Simulation summary

With DFT (LDA), we obtain for a sheet of alpha-SnO (space group P4/nmm) (3 layers) a calculated energy band gap of 0.31 eV. In experiments on SnO (P4/nmm), the optical gap is 4.2 eV (nanostructure, 1 layer, electron energy-loss onset).
With SevenNet-0 (machine-learned potential), we obtain for cubic MoCoSi (space group F-43m) (remark: without LO-TO splitting) a top zone-centre optical mode of 292 cm-1.
Calculations on an atomically thin sheet of rhombohedral GeSe (3 ML) with DFT (LDA) yield an energy of cleavage of 1.01 J m⁻².
Calculations on monoclinic ordered W0.5Mo0.5 (space group C2/m) with r2SCAN+SOC yield an electronic density of states near the Fermi level (within about 0.4 eV) of 0.506 states/eV per atom.
Calculations on trigonal Al5InN6(10-10) (space group P31m) (9.6 Å slab) with DFT-r2SCAN yield a calculated Eg^dir of 2.830 eV.
Calculations on orthorhombic InGa2P3(010) (space group Imm2) (5.9 Å slab) with DFT-PBEsol yield an electron affinity χ of 5.19 eV.
Calculations on a neutral Te-on-Se antisite (site 2 of 2) in trigonal Mo2SSe2Te (space group P3m1) (24-site supercell) with rev-vdW-DF2 yield an average nearest-neighbor outward relaxation at the defect site of 0.043 angstrom and a maximum host-atom displacement of 0.045 angstrom.
With DFT-PBEsol, we obtain for orthorhombic NaBiSSe(100) (space group Pmn21) (8.4 Å slab) a valence band maximum below the vacuum level of 4.47 eV.
Calculations on triclinic Sn2SiGeO8 (space group P1) with PBE+D3 yield a reciprocal of the direction-averaged inverse hole effective mass of 4.172 m₀ and an excess enthalpy over a mechanical mixture of C2 SnSiO4 and C2 SnGeO4 of 5.009 meV atom⁻¹.
With DFT-PBEsol, we obtain for the (100) surface of GaAl4As5 (space group I-4) (9.0 Å film) a calculated Eg^dir of 0.544 eV.
With WC, we obtain for P substituting for As in AlAs (1-in-16 replacement) a calculated largest energy gap near the Fermi level of 1.301 eV and a calculated energy gap between occupied and unoccupied states of 1.301 eV. As measured, undoped AlAs (F-43m) has a band gap of 2.15 eV (300 K).
With DFT-PBEsol, we obtain for cubic Cs2NaScI6(110) (space group Fm-3m) (16.8 Å slab) an electron affinity χ of 3.61 eV.
Calculations on cubic MnGe(001) (space group P213) (7.1 Å slab) with DFT-PBE yield an electronic density of states near the Fermi level (within about 0.2 eV) of 0.701 states/eV per atom, a spin polarisation of the electronic states near the Fermi level of -9.00 % and a maximum atom-resolved spin moment of 3.092 μB.
With GLLB-SC, we obtain for monoclinic ordered SiSe0.5S1.5 (space group C2) a reciprocal of the direction-averaged inverse hole effective mass of 1.504 m₀.
With PBE+D3(BJ), we obtain for a neutral W vacancy (site 3 of 3) in orthorhombic ordered W0.75Mo0.25S2 (space group Pmm2) (24-site supercell) (remark: doubtful: the moment doesn't fit the electron count, so bands are partly filled on this k-mesh) a net spin magnetisation per cell of 1.685 μB and a maximum atom-resolved spin moment of 0.286 μB.
Calculations on an atomically thin sheet of monoclinic HfTiAs2Br2 (space group Pm) (2 ML) with rVV10 (remark: doubtful) yield an electron affinity χ of 3.89 eV.
Calculations on an atomically thin sheet of hexagonal GaS (space group P63mc) (2 ML) with RPBE+D3 yield an electron affinity χ of 3.50 eV.
With HSEsol, we obtain for a neutral Pa vacancy in tetragonal YPaO4 (space group I41/amd) (24-site supercell) a calculated largest energy gap near the Fermi level of 3.109 eV, a calculated energy gap between occupied and unoccupied states of 0.000 eV, a net spin magnetisation per cell of 5 μB and a maximum atom-resolved spin moment of 0.543 μB.
Calculations on orthorhombic ordered Sn0.25Ge0.5Si0.25 (space group I212121) with GFN1-xTB (tight binding) yield a max. Γ phonon freq. (computed cell) of 347.9 cm-1 and an excess enthalpy over a mechanical mixture of P-4m2 Ge3Si and P-4m2 Sn3Si of -152.0 meV atom⁻¹.
Calculations on trigonal GeMg2Se3(11-20) (space group P-3m1) (7.9 Å slab) with DFT-PBEsol yield a surface energy of 0.59 J m⁻².
Calculations on FeCoPtNi (space group Cm) with TPSS (remark: doubtful: it includes the strain energy of another functional's geometry) yield an excess enthalpy over a mechanical mixture of Pmm2 FePt2Ni and Pmm2 FeCo2Ni of -13.07 meV atom⁻¹.
With r2SCAN+D3(BJ)-ATM, we obtain for trigonal ZrPI (space group P3m1) a calculated energy band gap of 1.89 eV.
With MACE-MPA-0 (machine-learned potential), we obtain for InAlO3 (space group R3m) a mean atomic volume of 11.2 Å^3/atom.
With DFT-PBEsol, we obtain for F substituting for O (site 2 of 4) in BaSrTi2O6 (space group Pmm2) (16.7% F) (remark: doubtful) a net spin magnetisation per cell of 0.440 μB and a maximum atom-resolved spin moment of 0.206 μB.